Computed values

Calculations on Ti2CuNi3Al2 in P-4m2 with r²SCAN-L yield a N(E) within ~0.2 eV of EF of 0.719 states/eV per atom.
Calculations on SrP4 in P21/c with r²SCAN+D4 yield an electron band mass of 0.94 mₑ.
Calculations on PtNi3Al4 in Cmmm with HSE06 yield a theoretical energy band gap of 0.0 eV.
Calculations on tetragonal AlGeRe in P4/nmm with LAK yield an electron band mass of 0.41 mₑ.
Calculations on BeCdZnTe2Se in C2 with r²SCAN yield an average distance from the Be site to its 4 nearest neighbors of 2.456 Å.
Calculations on full-Heusler Fe₂MnSi with MACE-MPA-0 (machine-learned potential) (remark: without LO-TO splitting) yield a maximum zone-center phonon frequency (no LO-TO splitting) of 300 cm⁻¹.
With DD-r²SCANH, we obtain for triclinic AgCuGeS₃SeSr in P1 a theoretical Eg^dir of 1.518 eV.
With HSE06, we obtain for orthorhombic CoGeNiSi in Pmc2₁ a formation energy from the elements of -0.3 eV atom⁻¹.
Calculations on tetragonal AlGaN₃Sc in I4mm ((110) biaxial strain, ε = +1.5%) with PBEsol yield an atomic volume of 10 Å³/atom.
With rSCAN, we obtain for Ta7Pt in I4/mmm (-1.5% uniaxial strain along [100]) a N(E) within ~0.2 eV of EF of 0.675 states/eV per atom.
Calculations on hexagonal AuCuZr in P6̄m2 with PBEsol yield a frequency of the lowest Γ-point optical mode (negative values denote imaginary frequencies) of 92.58 cm⁻¹, a basal-plane ρe-ph at room temperature of 26.89 uOhm cm, a c-axis electron-phonon resistivity at room temperature of 17.08 uOhm cm, a dimensionless electron–phonon coupling λel-ph of 0.485 and a 300 K electron mean free path of 5.261 nm.
Calculations on trigonal KLuSe₂ in P3̄m1 ((101̄0) biaxial strain, ε = +1%) with HSE06 yield a theoretical Eg^dir of 3.332 eV.
Calculations on triclinic Cs₃CuF₆ in P1̄ (6 GPa) with HISS yield a theoretical energy band gap of 4.8 eV.
Calculations on trigonal Cd₂HgS₆Zn₃ in P3m1 ((101̄0) biaxial strain, ε = +2%) with HSEsol+SOC yield a theoretical energy band gap of 1.6 eV.
Calculations on monoclinic CaK₂S₄Ti in P2/m with BEEF-vdW yield an atomic volume of 24 Å³/atom.
Calculations on Al2ZrO5 in Cmcm (+0.5% biaxial strain in the (001) plane) with r²SCAN yield a maximum distance from O to its first-shell neighbors of 2.227 Å and a lattice strain Δd/d0 of the (001) planes of -0.547 %.
With PET-MAD-S 1.6 (machine-learned potential), we obtain for monoclinic AlIn₃S₂Se₄ in Cm a frequency of the lowest Γ-point optical mode (negative values denote imaginary frequencies) of 38.60 cm⁻¹.
Calculations on rhombohedral GeSc₂Se₆Si in R3 ((0001) biaxial strain, ε = -4.5%) with HSE06+D3(BJ) yield a theoretical Eg^dir of 1.859 eV, a strain energy per atom of 41.16 meV/atom and an average in-plane stress (σxx + σyy)/2 (tensile > 0) of -6.742 GPa.
With LDA+SOC, we obtain for metacinnabar (HgS) ((001) biaxial strain, ε = +1%) an atomic volume of 24 Å³/atom. As measured, unstrained HgS (F-43m) has a volume of 25.05 Å³/atom (diffraction).
Calculations on orthorhombic O₄VY in Cmcm with r²SCAN yield an atomic volume of 15 Å³/atom. In the lab, O4VY (I41/amd) shows a volume of 13.28 Å³/atom (diffraction).
With r²SCAN, we obtain for trigonal Mg₂P₂Sr in P3̄m1 a cell length a of 4.294 Å, a unit cell dimension c of 7.256 Å, a density of 2.841 g/cm3, an average nearest-neighbor distance of 2.704 Å, a minimum distance from Mg to its nearest neighbors of 2.594 Å and a maximum distance from Mg to its first-shell neighbors of 2.629 Å.
Calculations on tetragonal BiGa₂Sb in P4̄m2 with PET-OMAD-S (machine-learned potential) (remark: without LO-TO splitting) yield a maximum zone-center phonon frequency (no LO-TO splitting) of 200 cm⁻¹.
Calculations on rhombohedral Ag₆Ca₃Ge₂Sr in R3m with PBEsol (remark: doubtful: it relaxed to a cell whose proportions differ from the given one's by over 8%) yield a frequency of the lowest Γ-point optical mode (negative values denote imaginary frequencies) of 52.71 cm⁻¹.
Calculations on rhombohedral S₂SeZn₃ in R3m ((0001) biaxial strain, ε = +4.5%) with Stillinger-Weber (force field) yield an atomic volume of 22 Å³/atom.
Calculations on PtAu in P4/nmm with PBEsol yield an electrical resistivity at 300 K of 10 uOhm cm. Experimentally, Au0.5Pt0.5 (alloy) has a resistivity of 43.5 μΩ cm (quenched single-phase solid solution, approximate maximum near 50% Au).
With PBEsol, we obtain for hexagonal Ag₃Pt in P6₃/mmc a N(E) within ~0.2 eV of EF of 0.291 states/eV per atom, a G_VRH of 45.46 GPa, a Hill-averaged Young's modulus of 124.1 GPa, an elastic constant C11 of 222.2 GPa, an elastic constant C12 of 134.3 GPa and an elastic constant C13 of 103.1 GPa.
Calculations on stannite Cu₂HgSnTe₄ ((001) biaxial strain, ε∥ = +2.25%, ε⊥ = 0) with r²SCAN yield a theoretical energy band gap of 0.0 eV.
With PBEsol, we obtain for hexagonal OZr (+1.6% [11̄00] uniaxial strain) a frequency of the lowest Γ-point optical mode (negative values denote imaginary frequencies) of 189.0 cm⁻¹.
With HSE06, we obtain for tetragonal AgCsMgTe₂ in I4̄m2 (+3% [100] uniaxial strain) a theoretical energy band gap of 2.4 eV.
Calculations on ZnS in P3m1 (-2% biaxial strain in the (11-20) plane) with MACE-MPA-0 (machine-learned potential) yield a strain energy per atom of 6.460 meV/atom and an average in-plane stress (σxx + σyy)/2 (tensile > 0) of -2.570 GPa.
With vdW-DF2, we obtain for tetragonal Hf₃NbRh₂ in P4/mmm an atomic volume of 19 Å³/atom.
With r²SCAN, we obtain for cubic perovskite CdCl₃Cs ((001) biaxial strain, ε = +3%) a frequency of the lowest Γ-point optical mode (negative values denote imaginary frequencies) of 45.97 cm⁻¹.